| compound | symmetry | theory | remark | V/N [A^3/atom] | measured |
|---|---|---|---|---|---|
| orthorhombic Hf$_{2}$ZrS | Cmcm | PET-OMat-S (machine-learned potential) | - | 19.2 | - |
| Cs2SnCl3Br | I4mm | hybrid DFT (HSE06) | - | 39.9 | - |
| tetragonal Hg$_{2}$CuBS$_{4}$ | I$\bar{4}$ | DFT (PBEsol) | - | 18.7 | - |
| orthorhombic BaH$_{2}$TeO$_{2}$F$_{4}$ | Pmn2$_{1}$ | SevenNet-0 (machine-learned potential) | - | 14.1 | - |
| rosiaite-type CaSb$_{2}$O$_{6}$ | - | AM05 | - | 13.5 | volume = 13.27 Å³/atom (294 K, diffraction) |
| SiAsS | P-1 | r²SCAN+D3(BJ) | - | 23.1 | - |
| Y2VIrRh2 | C2/m | DFT (r2SCAN) | - | 17.7 | - |
| tetragonal Au$_{5}$Ta | P4/mmm | EAM (force field) | doubtful: it relaxed to a cell whose proportions differ from the given one's by over 8% | 17.3 | - |
| rhombohedral ScSiSe$_{3}$ | R$\bar{3}$ | r²SCAN+D3(BJ) | - | 24.2 | - |
| tetragonal MnCu$_{2}$SiS$_{4}$ | I$\bar{4}$2m | DFT (r2SCAN) | - | 18.4 | - |
| monoclinic Sn$_{2}$Ge$_{3}$Se$_{4}$Te | Cm | DFT (r2SCAN) | - | 26.6 | - |
| monoclinic GaAu$_{2}$Mg$_{3}$Ca$_{2}$ | Cm | SevenNet-0 (machine-learned potential) | - | 23.2 | - |
| tetragonal GaInCu$_{2}$Pt$_{4}$ | I4/mmm | WC | - | 14.6 | - |
| K2Ba2Hg2BiSb | P-4m2 | hybrid DFT (HSE06) | - | 37.0 | - |
| monoclinic Zn$_{3}$Hg$_{3}$Se$_{3}$STe$_{2}$ | Cm | PET-OMat-S (machine-learned potential) | - | 28.4 | - |
| tetragonal La$_{2}$BaO$_{2}$ | I4/mmm | DFT (r2SCAN) | - | 34.7 | - |